Calculated properties

Cu2InAlO4 in P2/m by HSE03 → calculated minimum direct band gap 2.400 eV
SnGe2Te3 in Cm, #8 by HSE06@PBE → calculated minimum direct band gap 0.585 eV
scheelite HfGeO4, +3% biaxial strain in the (001) plane by rev-vdW-DF2 → calculated minimum direct band gap 3.792 eV
Sc3AlN4 in Cmmm, #65, -1.6% biaxial strain in the (001) plane by HSEsol → calculated minimum direct band gap 1.071 eV
PbMgSe2 in Cm, #8 by r2SCAN+rVV10 → calculated minimum direct band gap 1.276 eV
Zn3CdS2SeTe in Cm, #8 by HSE06@PBE → calculated minimum direct band gap 1.256 eV
In5Ga3Te8 in C2, #5, +1.5% shear strain between [100] and [010] by HSE06 → calculated minimum direct band gap 0.900 eV
SnSi7C8 in Cm, +1% biaxial strain in the (001) plane, other dimensions held by PBEsol → calculated minimum direct band gap 1.291 eV
ZnF2 in Fm-3m, #225 by GW (G₀W₀@PBE) → calculated minimum direct band gap 7.295 eV; vs observed: ZnF2 (P42/mnm): band gap = 7.0 eV
InAlPAs in P3m1, #156, +4.5% uniaxial strain along [11-20] by HSE06@PBE → calculated minimum direct band gap 1.077 eV
Cd2BiTaO6 in R-3, #148, -2% biaxial strain in the (0001) plane by PBE → calculated minimum direct band gap 2.171 eV
α-Si3N4, -1.5% uniaxial strain along [0001], other dimensions held by HSE06@PBE → calculated minimum direct band gap 6.046 eV; vs observed: unstrained Si3N4 (P31c): optical gap = 5.6 eV (powder, diffuse reflectance edge)
SnSe, free-standing 2D crystal by HSE06 → calculated minimum direct band gap 1.464 eV
ZrSe3 in P2_1/m, #11 by rVV10 → calculated minimum direct band gap 0.635 eV
baddeleyite (ZrO2) by HSE06@PBE → calculated minimum direct band gap 5.686 eV; vs observed: smallest direct gap = 5.3 eV (monoclinic, electron energy loss spectroscopy)
GaY5N6 in P-6m2, #187 by PW91 → calculated minimum direct band gap 1.010 eV